Computed values

BEEF-vdW run on orthorhombic Ge₃SeTe₂ [Pmmn, no. 59], +2.4% strain applied along the [100] axis finished: calculated smallest direct gap = 0.770 eV
r2SCAN-L run on trigonal Cs₂NiO₆Te [P3̄m1, no. 164] finished: calculated smallest direct gap = 1.640 eV
rev-vdW-DF2 run on trigonal indium zirconium chloride (In₂ZrCl₆) [P3̄m1, no. 164] finished: calculated smallest direct gap = 2.991 eV
rSCAN run on orthorhombic potassium silver titanium selenide (K₂Ag₂TiSe₄) [C222, no. 21] finished: calculated smallest direct gap = 1.685 eV
BLYP run on monoclinic zinc tungsten oxide (Zn₂WO₄) [C2/c, no. 15] finished: calculated smallest direct gap = 1.460 eV
DFT-HSE06 run on Pb3Cd2Se5 [R-3m], -1% uniaxial strain along [11-20] finished: calculated smallest direct gap = 0.985 eV, energy relative to the unstrained cell = 0.554 meV/atom, uniaxial stress, positive in tension = -0.617 GPa
r2SCANh run on wurtzite cadmium(II) telluride [P6₃mc, no. 186], [0001], [112̄0] shear strain component = +1.5% finished: calculated smallest direct gap = 1.678 eV; vs expt.: CdTe (P63mc): band gap 1.47 eV (film, UV-Vis absorption)
HSE06+D3 run on trigonal Pt₂S₃Se₃Ti [P3m1, no. 156], +0.8% biaxial strain parallel to (0001) finished: calculated smallest direct gap = 0.879 eV, energy relative to the unstrained cell = 1.488 meV/atom, mean in-plane stress, positive in tension = 1.446 GPa
GW (G0W0 from PBE) run on hexagonal disodium carbonate, -1% biaxial strain parallel to (0001) finished: calculated smallest direct gap = 5.941 eV
GW (G0W0 from r2SCAN) run on rock-salt yttrium(III) nitride finished: calculated smallest direct gap = 1.259 eV; vs expt.: smallest direct gap 1.45 eV (powder, optical absorption edge)
DFT-PBEsol run on high-pressure uranic oxide finished: calculated smallest direct gap = 1.990 eV; vs expt.: UO3 (P21): band gap 2.17 eV (experimental value quoted from Idriss)
HSE06+D3(BJ) run on trigonal S₄Se₂Sn₂Ti [P3̄m1, no. 164] finished: calculated smallest direct gap = 1.187 eV
MN15-L run on tetragonal Bi₂OS₂ [P4/nmm, no. 129], -2.25% biaxial strain parallel to (001) finished: calculated smallest direct gap = 1.353 eV; vs expt.: Bi2OS2 (P4/nmm): optical gap 0.99 eV (from a Tauc plot that assumes a direct transition, at an unstated temperature, by diffuse reflectance, on a powder)
DD-r2SCANH run on orthorhombic SnBr₂ (tin dibromide) [Pnma, no. 62], +1.5% strain applied along the [001] axis finished: calculated smallest direct gap = 3.599 eV; vs expt.: unstrained SnBr2 (Pnma): band gap 3.4 eV (powder, 300 K, diffuse reflectance)
DD-r2SCANH run on H4GeNCl3 [R3], on the lattice of H4SnNCl3 finished: calculated smallest direct gap = 5.286 eV
HSEsol run on Sn3AsO4F3 [R3] finished: calculated smallest direct gap = 4.273 eV
rVV10 run on C6H9FO4 [P212121], at 4 GPa finished: calculated smallest direct gap = 3.920 eV
DFT-HSE06 run on monoclinic HfS₅SeSn₂ [Cm, no. 8] finished: calculated smallest direct gap = 1.850 eV
PBE0 run on B5AlN4P2 [R3], -1% biaxial strain in the (0001) plane finished: calculated smallest direct gap = 4.299 eV
SCAN run on monoclinic cadmium mercury zinc telluride (Cd₃Hg₂ZnTe₆) [Cm, no. 8] finished: calculated smallest direct gap = 0.278 eV
DFT-HSE06 run on monoclinic AlGaSSeTe [Pc, no. 7] finished: calculated smallest direct gap = 2.917 eV
DFT-HSE06 run on Mg5STe4 [Imm2] finished: calculated smallest direct gap = 2.920 eV
ωB97X run on HBr3 [P21/m] finished: calculated smallest direct gap = 7.015 eV, median energy of the optical transitions = 14.25 eV
HSE06+D3(BJ) run on triclinic C₈H₇BrO₂ [P1̄, no. 2], +1% biaxial strain parallel to (001) finished: calculated smallest direct gap = 3.436 eV
HSE12s run on monoclinic barium magnesium antimonide (Ba₂Mg₂Sb₃) [C2/m, no. 12] finished: calculated smallest direct gap = 0.723 eV
rev-vdW-DF2 run on monoclinic GaCl₃ (gallium chloride) [P2₁/c, no. 14], at 8 GPa finished: calculated smallest direct gap = 3.203 eV
r2SCAN+D3(BJ)-ATM run on trigonal S₂Se₄TiZr₂ [P3m1, no. 156], (0001) in-plane biaxial strain of +2%, no out-of-plane cell relaxation finished: calculated smallest direct gap = 0.459 eV
GW (G0W0 from PBE) run on tetragonal LiAlTe₂ (lithium aluminum ditelluride) [I4̄2d, no. 122] finished: calculated smallest direct gap = 3.229 eV
SOGGA run on tetragonal SrMgF₄ (strontium magnesium tetrafluoride) [I4₁/a, no. 88] finished: calculated smallest direct gap = 6.685 eV
DFT-PBEsol run on orthorhombic AsCs₃O₂S₂ [Imm2, no. 44] finished: calculated smallest direct gap = 2.870 eV
DFT-HSE06 run on epsilon-FeSi [P213], -3% biaxial strain in the (110) plane finished: calculated smallest direct gap = 1.479 eV, median energy of the optical transitions = 4.810 eV, energy relative to the unstrained cell = 37.49 meV/atom, mean in-plane stress, positive in tension = -19.86 GPa; vs expt.: unstrained FeSi (P213): smallest direct gap 0.08 eV (single crystal, 4.2 K, infrared reflectivity and THz spectroscopy)
r2SCAN+D3(BJ)-ATM+SOC run on hexagonal Kr (krypton) [P6₃/mmc, no. 194] finished: calculated smallest direct gap = 7.815 eV; vs expt.: Kr (solid, Fm-3m): band gap 11.7 eV